DFT (r2SCAN) run on trigonal BaMg2N2 in P-3m1, #164, nonmagnetic calculation finished: V/N = 16 Å³/atom
DFT (r2SCAN) run on MgAl6O10 in Cm finished: V/N = 9 Å³/atom
DFT (r2SCAN) run on monoclinic Ag2Te3Zr in C2/m, #12 finished: V/N = 29 Å³/atom
DFT (PBEsol) run on tetragonal GeHfV in P4/nmm, #129 finished: V/N = 16 Å³/atom
r2SCAN+rVV10 run on tetragonal BSe4Y5 in I4/m, #87 finished: V/N = 23 Å³/atom
r2SCANh run on triclinic CdN16Ti8Zn7 in P1, #1 finished: V/N = 12 Å³/atom
DFT (r2SCAN) run on ScZrP in Pnma finished: V/N = 18 Å³/atom
HSE06+D3 run on CuHg2GaTe4 in Pmn21 finished: V/N = 30 Å³/atom
DFT (r2SCAN) run on cubic S4Sc2Zn in Fd-3m, #227 finished: V/N = 21 Å³/atom
r2SCAN+rVV10 run on tetragonal In3Ru in P42/mnm, #136 finished: V/N = 22 Å³/atom
r2SCAN+rVV10 run on rhombohedral Mg24NiTe32Zn7 in R3m, #160 finished: V/N = 32 Å³/atom
r2SCAN+rVV10 run on BiCuOTe in P4/nmm finished: V/N = 19 Å³/atom
DFT (r2SCAN) run on tetragonal Au5CdLa in I-4m2, #119 finished: V/N = 20 Å³/atom
r2SCAN+rVV10 run on orthorhombic CdGeS4Sr in Ama2, #40 finished: V/N = 24 Å³/atom
DFT (r2SCAN) run on tetragonal IrNi3Sc2Si4 in P4mm, #99 finished: V/N = 14 Å³/atom
hybrid DFT (HSE06) run on La3SnO6 in R-3 finished: V/N = 17 Å³/atom
DFT (r2SCAN) run on tetragonal Al12Li in I4/mmm, #139 finished: V/N = 17 Å³/atom
DFT (r2SCAN) run on CsCl-type GaIr in Pm-3m, #221, nonmagnetic calculation finished: V/N = 14 Å³/atom [experiment: GaIr (Pm-3m): volume = 13.55 Å³/atom (diffraction)]
hybrid DFT (HSE06) run on monoclinic Al3Cr4InMg4S16 in P2/m, #10 finished: V/N = 19 Å³/atom
DFT (r2SCAN) run on tetragonal CaIn23Sc8 in P4/mmm, #123 finished: V/N = 23 Å³/atom
r2SCAN+rVV10 run on carlfriesite (CaO8Te3) finished: V/N = 13 Å³/atom [experiment: volume = 13.37 Å³/atom (diffraction)]
r2SCAN+U run on monoclinic Li4Ni2O10Si3 in C2/c, #15 finished: V/N = 11 Å³/atom
r2SCAN+rVV10 run on SrLaO2(O2) in Amm2 finished: V/N = 16 Å³/atom
r2SCAN+rVV10 run on tetragonal GeHfTa in I4/mmm, #139 finished: V/N = 18 Å³/atom
DFT (r2SCAN) run on cubic Fe13Sn3 in Pm-3m, #221 finished: V/N = 13 Å³/atom
DFT (r2SCAN) run on tetragonal As2Ti3Zr in I4mm, #107 finished: V/N = 17 Å³/atom
hybrid DFT (HSE06) run on rhombohedral CSeY2 in R-3m, #166 finished: V/N = 20 Å³/atom
r2SCAN+rVV10 run on monoclinic Ag2CdGeS2Se2 in C2, #5 finished: V/N = 24 Å³/atom
r2SCAN+rVV10 run on rhombohedral Co3Ga2Ge2 in R-3m, #166 finished: V/N = 13 Å³/atom
DFT (r2SCAN) run on hexagonal AlMnPt in P63/mmc, #194 finished: V/N = 15 Å³/atom
DFT (r2SCAN) run on hexagonal FO12Pb5Sb3 in P63/m, #176 finished: V/N = 17 Å³/atom
hybrid DFT (HSE06) run on rhombohedral tristrontium aluminate in R-3, #148 finished: V/N = 15 Å³/atom